| Formula | Symmetry | Case | Theory | Result | observed |
|---|---|---|---|---|---|
| low cristobalite (silicon(IV) oxide) | - | (100) face, 10.1 Å slab | hybrid DFT (HSE06) | calculated smallest direct gap 4.223 eV | bulk SiO2 (P42/mnm): optical gap = 8.75 eV (single crystal, 290 K, optical absorption threshold) |
| TiGeSi | C2/c, No. 15 | - | DFT (LDA) | density of states within about 0.2 eV of the Fermi level 0.359 states/eV per atom | - |